Simulation summary

trigonal ordered CsBa0.25Sr0.75AsO3 (space group P3, No. 143) by r2SCAN => mean atomic volume 21.1 A^3/atom
rhombohedral ScGaO3 (space group R-3, No. 148) by r2SCANh => mean atomic volume 10.6 A^3/atom
delafossite CuAlO2 (space group R-3m, No. 166) by r2SCAN => mean atomic volume 9.9 A^3/atom; vs experiment: volume = 10.04 Å³/atom (diffraction)
orthorhombic Ba2GeTe (space group Cmcm, No. 63) by r2SCAN+rVV10 => mean atomic volume 38.5 A^3/atom
rhombohedral ordered Sn0.875Ge0.125Se2 (space group R-3m, No. 166) by r2SCAN => mean atomic volume 26.8 A^3/atom
cubic K2SrAs6 (space group Pa-3, No. 205) by HSE06 => mean atomic volume 30.3 A^3/atom
rhombohedral TlBa6Zr6SbO21 (space group R-3, No. 148) by r2SCAN => mean atomic volume 14.6 A^3/atom
orthorhombic InSI (space group Pnma, No. 62) by r2SCAN+rVV10 => mean atomic volume 35.3 A^3/atom
monoclinic AgGaOS (space group P21/c, No. 14) by r2SCAN => mean atomic volume 18.3 A^3/atom
PdSn3O8 (space group Cmmm) by HSE06 => mean atomic volume 11.6 A^3/atom
monoclinic KCoO2 (space group P21/c, No. 14) by r2SCAN+U+rVV10 => mean atomic volume 15.9 A^3/atom; vs experiment: KCoO2 (P4/nmm): volume = 14.36 Å³/atom (diffraction)
Pb2ZrTiO6 (space group R3m) by r2SCANh => mean atomic volume 13.4 A^3/atom
orthorhombic SnBrF (space group Pnma, No. 62) by r2SCAN => mean atomic volume 27.3 A^3/atom
MoReSi2 (space group P4mm) by r2SCAN => mean atomic volume 13.6 A^3/atom
Y7In3N2 (space group Cmmm) by r2SCAN => mean atomic volume 23.2 A^3/atom
rhombohedral TlPbZrTaO6 (space group R3m, No. 160) by r2SCAN => mean atomic volume 14.0 A^3/atom